Simulation summary

| Compound | Space group | System | lab value | Method | Remark | Result |
|---|---|---|---|---|---|---|
| La3Sc | Imm2 | (100) surface, 7.2 Å film | - | GGA-PBEsol | - | workfunction 2.85 eV |
| rhombohedral Al2O3 | R-3, rhombohedral | - | Al2O3 (R-3c): band gap = 8.8 eV | HSE06@PBE | - | computed lowest direct band-gap energy E_dir 7.636 eV |
| hexagonal Ga4YLi | P-6m2, hexagonal | neutral vacancy on the lithium sublattice (VLi), 36-atom cell | - | GGA-PBE | - | average outward breathing displacement of the defect's nearest neighbours -0.021 Å; max. displacement of host atoms 0.041 Å |
| brucite MgH2O2 | P-3m1 | sheet, 2 layers | - | r2SCAN+D3(BJ) | - | cleavage energy 0.67 J/m2 |
| Ta4As3P | C2 | - | - | GGA-PBE | - | average distance from As to its 6 nearest neighbors 2.615 Å; average distance from P to its 6 nearest neighbors 2.583 Å |
| trigonal Al4SeS3 | P3m1, trigonal | neutral vacancy on the aluminum sublattice (VAl) (site 3 of 4), 32-atom cell, from the pure elements | - | DFT-LDA | doubtful: it includes the strain energy of another functional's geometry | formation energy E_f 2.99 eV |
| cubic AlNi2Mn(110) surface | Fm-3m, cubic | 6.1 Å film | - | PET-OMat-S (machine-learned potential) | - | surface energy γ 1.77 J/m2 |
| monoclinic CuMgClBr3 | Cm, monoclinic | two-dimensional (2D) nanosheet, 1 layer | - | PBE+D3(BJ) | doubtful | electron affinity 6.45 eV |
| rhombohedral RbCsI2(11-20) surface | R-3m, rhombohedral | 5.4 Å film | - | revPBE | - | computed energy gap 4.33 eV |
| ScSbSeTe2 | R3m | neutral Te vacancy (next to 3 Sc), under -1% of biaxial strain in the (0001) plane (on the ordered crystal's own axes), 35-atom cell | - | GGA-PBEsol | doubtful | density of states within about 0.4 eV of the Fermi energy 0.274 states/eV per atom |
| tetragonal InYN2 | P4/mmm, tetragonal | neutral vacancy on the nitrogen sublattice (VN) (next to 4 In and 2 Y), 32-atom cell | - | GGA-PBEsol | - | average outward breathing displacement of the defect's nearest neighbours 0.048 Å; max. displacement of host atoms 0.084 Å |
| BaTiO3 | Amm2 | Ni substituting for Ti, 25% Ni | undoped BaTiO3 (tetragonal perovskite): band gap = 3.2 eV (approximate value) | PW91 | - | computed maximum gap around the Fermi energy 1.288 eV; computed gap between the highest occupied and lowest unoccupied levels 0.497 eV |